DFT results

Ni₂AuGa in P4/mmm; r2SCAN-L; V/N: 13.2 A^3/atom
Cs2PbBr4 in C2/m, +2% biaxial strain in the (010) plane; r2SCAN+rVV10; V/N: 39.6 A^3/atom
Ti3MoAl4 in C2; MACE-MPA-0 (machine-learned potential); V/N: 15.8 A^3/atom
SrCaTi₂SnO₈ in Cm; r2SCAN meta-GGA; V/N: 13.4 A^3/atom
Fe3N2 in I4/mmm, +0.75% uniaxial strain along [100]; HSE06 hybrid DFT (remark: not the ground state); V/N: 10.5 A^3/atom
MgCdS2 in P-4m2, -1.2% biaxial strain in the (001) plane; TPSS; V/N: 24.3 A^3/atom
ScRh2PtB in P4/mmm; DFT (PBEsol); V/N: 13.8 A^3/atom
Cu₂Sc₂STe₃ in C2, +0.5% biaxial strain in the (100) plane; r2SCANh+SOC; V/N: 23.6 A^3/atom
LiPS in P21/m; rVV10; V/N: 19.0 A^3/atom
SiO2 in P1; PET-OMat-S (machine-learned potential); V/N: 17.5 A^3/atom [measured: volume 14.74 Å³/atom (diffraction)]
Ca2BiSbO6 in R-3, at 2 GPa; r2SCAN meta-GGA; V/N: 13.9 A^3/atom
La2Ru2GeSi in P4mm, at 6 GPa; HSE06 hybrid DFT; V/N: 20.3 A^3/atom
cubic distrontium silicide in Fm-3m, +0.8% biaxial strain in the (001) plane; vdW-DF-cx; V/N: 36.5 A^3/atom [measured: unstrained Sr2Si (Pnma): volume 33.35 Å³/atom (diffraction)]
Hf₃VC₄ in Pmmm; PET-OMat-S (machine-learned potential); V/N: 11.7 A^3/atom
Sr₃Ti₂ZrO₉ in P-3m1, -1.2% biaxial strain in the (0001) plane; PET-OMAD-S+D3(BJ) (machine-learned potential); V/N: 12.1 A^3/atom
NbTi₅C₆ in P-3m1, +3% uniaxial strain along [0001]; r2SCAN meta-GGA; V/N: 10.5 A^3/atom
ordered Sn₀.₅Si₂.₅C in Amm2; HSE06 hybrid DFT; V/N: 15.7 A^3/atom
Cu2AlGaSe2Te2 in C2; DFT-LDA; V/N: 23.6 A^3/atom
HfCo₂Ga in Fm-3m, -2% uniaxial strain along [111]; MACE-MPA-0 (machine-learned potential); V/N: 13.4 A^3/atom
RbZnP in P6₃/mmc; DFT (PBEsol); V/N: 25.4 A^3/atom
loellingite iron diarsenide; TM; V/N: 14.6 A^3/atom [measured: volume 15.24 Å³/atom (diffraction)]
HfTiMoPt in P4mm; PET-OMat-S (machine-learned potential); V/N: 17.0 A^3/atom
Li₂BaSnO₄ in I-42m; MACE-MPA-0 (machine-learned potential); V/N: 14.5 A^3/atom
Cu2O in Pn-3m; HISS; V/N: 13.0 A^3/atom [measured: volume 12.96 Å³/atom (diffraction)]
LaYCuZn in F-43m; r2SCAN meta-GGA; V/N: 23.7 A^3/atom
Fe₂AlSi in P4/mmm, -3.6% biaxial strain in the (100) plane; SCAN; V/N: 10.1 A^3/atom
MgAl₂HfN₄ in P2/m; r2SCAN meta-GGA; V/N: 9.7 A^3/atom
chalcopyrite silver indium telluride; r2SCAN meta-GGA; V/N: 34.1 A^3/atom [measured: volume 33.02 Å³/atom (diffraction)]
rock salt magnesium oxide, +0.8% uniaxial strain along [110]; r2SCAN meta-GGA; V/N: 9.3 A^3/atom [measured: unstrained MgO (Fm-3m): volume 9.34 Å³/atom (296 K, diffraction)]
KYLuF₇ in Amm2; r2SCAN+D3(BJ); V/N: 16.3 A^3/atom
Mo₃IrCuAl₃ in P3m1; PET-OMAD-S (machine-learned potential); V/N: 15.4 A^3/atom
ZnCN₂ (zinc cyanamide) in R-3m, -2.4% biaxial strain in the (11-20) plane; DFT (PBEsol); V/N: 10.3 A^3/atom [measured: unstrained ZnCN2 (I-42d): volume 13.16 Å³/atom (293 K, diffraction)]